Simulation summary

Ga₃MgBa (I-4m2) / HISS / density of states within about 0.2 eV of the Fermi level: 0.279 states/eV per atom / shear modulus (Hill average): 37.90 GPa / Young's modulus (Hill average): 89.79 GPa / elastic constant C11: 84.24 GPa / elastic constant C12: 31.45 GPa / elastic constant C13: 27.29 GPa
TeSe₂ (R-3m), biaxial ε∥ = +2%, (0001) plane / HSE06+D3(BJ) / calculated smallest direct gap: 0.264 eV
BaNiO3 (P63mc), -1.5% uniaxial strain along [11-20] / hybrid DFT (HSE06) / calculated smallest direct gap: 3.185 eV
LiYCaS₃ (C2/m) / DFT-PBEsol / shear modulus (Hill average): 36.97 GPa / Young's modulus (Hill average): 92.43 GPa / Poisson's ratio (Hill average): 0.250 / longitudinal speed of sound in a polycrystal: 5.947 km/s / transverse speed of sound in a polycrystal: 3.432 km/s
Hf2VAu (P4/mmm) / DFT-PBEsol / elastic constant C13: 135.7 GPa / elastic constant C33: 160.1 GPa / elastic constant C44: 73.84 GPa / Poisson's ratio (Hill average): 0.384 / longitudinal speed of sound in a polycrystal: 3.771 km/s / transverse speed of sound in a polycrystal: 1.634 km/s
BNbO₄ (F-43m), biaxial ε∥ = +1%, (001) plane / DFT-PBEsol / volume: 18 Å³/atom [experiment: unstrained BNbO4 (I41/amd): volume 8.81 Å³/atom (diffraction)]
La2YSc (Pmmm) / DFT-PBEsol (remark: doubtful: it relaxed to a cell whose proportions differ from the given one's by over 8%) / bulk modulus: 37 GPa
SrSi (Pnma) / DFT (r2SCAN) / formation energy: -0.5 eV/atom [experiment: SrSi (Cmcm): formation enthalpy -103.4 kJ/mol, or -0.5358 eV/atom (powder, 298 K, Knudsen effusion mass spectrometry and weight loss)]
Ag₂YSi₂ (I4/mmm) / PET-OMat-S (machine-learned potential) / bulk modulus: 98 GPa
ordered GeS₀.₅SeTe₀.₅ (P3m1) / r²SCAN+rVV10 (remark: without LO-TO splitting) / highest zone-center phonon: 329 cm-1
RuB (Immm) / DFT-PBEsol (remark: without LO-TO splitting) / highest zone-center phonon: 803 cm-1
SnLa₃N (Pm-3m) / DFT-PBEsol / volume: 26 Å³/atom
Cu₃Rh₂IrMg₆ (C2/m), at a pressure of 12 GPa / PET-OMAD-S (machine-learned potential) / lowest optical phonon at the zone centre (negative if imaginary): 58.95 cm⁻¹
Ta₂MnO₆ (C2/m) / DFT (r2SCAN) / lowest optical phonon at the zone centre (negative if imaginary): -34.97 cm⁻¹
Ga₃N₂As (P3m1) / MS2 / density of states within about 0.2 eV of the Fermi level: 0.105 states/eV per atom
Ni₄Fe (Immm), +3% (100) biaxial strain, out-of-plane dimension fixed / DFT-PBEsol / magnetic moment: 1.1 μB/atom [experiment: unstrained Fe0.2Ni0.8 (alloy, Fm-3m): saturation moment per atom 1.06 μB (magnetization below 5 K)]
InAgSeTe (I2₁2₁2₁) / hybrid DFT (HSE06) / calculated band gap: 0.9 eV
Mn₂NbTi (P4/mmm) / rev-vdW-DF2 / density of states within about 0.2 eV of the Fermi level: 0.775 states/eV per atom / mean Fermi velocity: 3.707 10⁵ m/s / spin polarisation near the Fermi level: -12.13 % / largest spin moment on one atom: 0.288 μB
Fe3Ni (P63/mmc) / DFT-PBEsol (remark: not the ground state; doubtful: the run may have ended in a false, metastable or unconverged electronic or spin state) / lowest optical phonon at the zone centre (negative if imaginary): -506.3 cm⁻¹
β-Al2TiO5 (Cmcm) / DFT-PBEsol / formation energy: -3.1 eV/atom [experiment: formation enthalpy -629.9 kcal/mol (298 K)]
NaSbTe₂ (R3m) / DFT-PBEsol / hole mass (harmonic mean over directions): 0.496 m_e / shear modulus (Hill average): 14.01 GPa / Young's modulus (Hill average): 36.59 GPa / elastic constant C11: 56.55 GPa / elastic constant C12: 21.12 GPa
Tl₄CdSb₄Se (R3m) / DFT (r2SCAN) / density: 6.925 g/cm³ / mean distance to the nearest neighbour: 2.834 Å / lattice constant a: 4.678 Å / lattice constant c: 56.79 Å / mean distance from the Tl site to its 4 nearest neighbours: 2.870 Å
Zr2CrN (R-3m) / hybrid DFT (HSE06) / lowest optical phonon at the zone centre (negative if imaginary): 93.60 cm⁻¹
OsSr₂O₆ (P-3) / DFT (r2SCAN) / formation energy: -2.1 eV/atom
GeP2 (Pa-3) / DFT (r2SCAN) (remark: without LO-TO splitting) / highest zone-center phonon: 490 cm-1
AlZnNi₃Ca (P2/m), -1% uniaxial deformation along [100] / PET-OMat-S (machine-learned potential) (remark: without LO-TO splitting) / highest zone-center phonon: 366 cm-1
GaRuMg (Cmcm) / r²SCAN-L / volume: 16 Å³/atom
TlNaTe₂ (P-6m2) / DFT (r2SCAN) / density of states within about 0.2 eV of the Fermi level: 0.040 states/eV per atom
PbSi7C8 (P-4m2) / WC / calculated band gap: 0.5 eV
Al₂NP (R3m) / vdW-DF2 / bulk modulus: 101 GPa
3R-WS2 (R3m), +3% shear strain between [1-100] and [11-20] / rev-vdW-DF2 / mean distance to the nearest neighbour: 2.406 Å / shortest distance from W to its first shell of neighbours: 2.405 Å / longest distance from W to its first shell of neighbours: 2.429 Å
AlGa₂N₂P (P3m1), biaxial ε∥ = -1%, (11-20) plane / HSEsol / calculated band gap: 0.0 eV